Calculated properties

chalcopyrite Ga0.5Al0.5P, (110)-oriented surface, 3.9 Å thick
functional: PET-OMat-S (machine-learned potential)
surface energy: 0.65 J/m2

zinc-blende GaSb (F-43m), neutral Ga-on-Sb antisite, 32-atom cell, Ga-rich
functional: PET-MAD-S 1.6+D3(BJ) (machine-learned potential)
formation energy: 0.70 eV

hexagonal ThRhAl (P-62m, no. 189)
functional: PBEsol
elastic constant C33: 204.4 GPa
elastic constant C44: 57.82 GPa
Poisson's ratio (Hill average): 0.340
longitudinal speed of sound in a polycrystal: 4.344 km/s
transverse speed of sound in a polycrystal: 2.137 km/s
elastic Debye temperature: 263.3 K

cubic FeNi3O4 (Pm-3m, no. 221)
functional: revTPSS
remark: not the ground state; doubtful
density of states within about 0.4 eV of the Fermi level: 0.587 states/eV per atom
spin polarisation near the Fermi level: -87.50 %

trigonal ordered In1.5Al1.5N2P (P3m1, no. 156), In_{Al}^{×} (next to 3 N and 1 P), relative to the pure elements, supercell of 36 atoms
functional: PBE
formation energy: 0.87 eV

rutile (titanium dioxide), (100)-oriented surface, 11.6 Å thick
functional: HSE06
computed smallest direct gap: 3.534 eV
measured: bulk TiO2 (rutile, P42/mnm): smallest direct gap = 3.2 eV

BiTaSe4, freestanding sheet
functional: PBEsol
lattice constant a: 3.549 Å
lattice constant b: 6.780 Å
mean distance to the nearest neighbour: 2.617 Å
height between the outermost atoms: 3.458 Å
mean distance from Bi to its 6 nearest neighbours: 2.935 Å

ordered Sn0.25Ge0.75C, freestanding sheet
functional: PBE+D3(BJ)
mean in-plane Young's modulus of the sheet: 127.7 N/m

monoclinic InAlS3 (Cm, no. 8), freestanding sheet, thickness of 2 layers
functional: PBE+D3
hole mass (harmonic mean over directions): 0.535 m_e

hexagonal LiBaBi (P-6m2, no. 187), (11-20)-oriented surface, 4.9 Å thick
functional: PBEsol
surface energy: 0.54 J/m2

monoclinic ordered SnS1.25Se0.75 (Cm, no. 8), V_{Se}^{×} (site 2 of 3), relative to the pure elements, supercell of 24 atoms
functional: SevenNet-0+D3(BJ) (machine-learned potential)
formation energy: 1.40 eV

CaSnO3 (Pnma)
functional: SevenNet-l3i5+D3(BJ) (machine-learned potential)
volume: 12.6 Å³/atom
measured: volume = 12.42 Å³/atom (diffraction)

InGa2As3 (P1), neutral Ga interstitial, 24-atom cell, from the pure elements
functional: PBEsol
remark: doubtful
formation energy: 2.13 eV

Cd2PI (P3m1), neutral Cd vacancy (4-fold site), 36-atom cell
functional: LDA
remark: doubtful: the moment doesn't fit the electron count, so bands are partly filled on this k-mesh
net spin moment of the cell: 0.999 μB
largest spin moment on one atom: 0.855 μB

orthorhombic LaSO (Cmce, no. 64), (110)-oriented surface, 8.1 Å thick
functional: PBE0@PBE
computed band gap: 3.75 eV
measured: bulk LaSO (Cmce): band gap = 2.56 eV (powder, diffuse reflectance)

CsCl-type ruthenium aluminide, V_{Al}^{×}, Ru-rich environment, 32 atoms per supercell
functional: r2SCAN
formation energy: 3.23 eV

trigonal InGaAlAs3 (P3m1, no. 156)
functional: WC
remark: doubtful: it includes the strain energy of another functional's geometry
formation energy: -0.30 eV/atom

tetragonal lanthanum vanadate (I41/amd, no. 141), (110)-oriented surface, 10.5 Å thick
functional: r2SCAN
mean distance to the nearest neighbour: 1.833 Å
distance between the film's outermost nuclei: 9.805 Å
shortest distance between two atoms: 1.693 Å

rhombohedral GaVC2 (R3m, no. 160)
functional: PBEsol
hole mass (harmonic mean over directions): 0.880 m_e

tetragonal CsTlClI (P4mm, no. 99)
functional: PBE
remark: doubtful
hole mass (harmonic mean over directions): 0.517 m_e

triclinic ordered Mg0.5Zn0.5Cl2 (P-1, no. 2)
functional: PET-OMat-S+D3(BJ) (machine-learned potential)
volume: 21.7 Å³/atom

Ge7C (P-3m1), B substituting for C, 25% B
functional: PBE
density of states within about 0.4 eV of the Fermi level: 0.141 states/eV per atom

monoclinic ordered Ta0.5Nb0.5S2 (Cm, no. 8)
functional: PBE+D3(BJ)
lattice constant a: 12.00 Å
lattice constant b: 3.298 Å
lattice constant c: 5.726 Å
density: 5.971 g/cm³
mean distance to the nearest neighbour: 2.459 Å
β of the conventional cell: 99.30 °

orthorhombic YScAl2N4 (Pmmm, no. 47)
functional: PBEsol
formation energy: -1.35 eV/atom